Simulation summary

Task: estimate the PET-OMat-S (machine-learned potential) result for 6H-ZnS (P63mc, hexagonal).
Answer: volume 20.2 Å³/atom
As measured, ZnS (16-layer polytype, P63mc) has a volume of 19.78 Å³/atom (diffraction).

Task: estimate the r2SCAN+rVV10 result for molybdenum-site niobium (Nb_Mo) in hexagonal MoPtTe4 (P-6m2, hexagonal) (1 in every 4 substituted).
Answer: density of states within about 0.4 eV of the Fermi level 0.424 states/eV per atom

Q: What does RPBE give for cubic ReO3 (Pm-3m, cubic) (remark: doubtful: the k-mesh, or the interpolation on it, may be too coarse)?
A: The density of states within about 0.4 eV of the Fermi level is 0.260 states/eV per atom.

Q: What does DFT-PBEsol give for the (11-20) surface of SrCdSnH2 (P3m1) (11.9 Å film)?
A: The ionization energy is 4.27 eV.

Q: What does DFT-PBEsol give for the (001) surface of CoPtSi2 (P21) (14.1 Å film)?
A: The density of states within about 0.2 eV of the Fermi level is 0.343 states/eV per atom.

Task: estimate the DFT-PBE result for the (010) surface of TiTaAl6 (C2/m) (9.5 Å film).
Answer: work function 4.37 eV

Task: estimate the DFT-r2SCAN result for Ti2ZrVO8 (C222).
Answer: net magnetic moment 0.08 μB/atom

Q: What does DFT-r2SCAN give for a neutral silicon vacancy (V_Si) (site 3 of 3) in rhombohedral Ge5Si3 (R3m, rhombohedral) (32-atom supercell, Si-rich conditions) (remark: doubtful)?
A: The formation energy is 2.55 eV.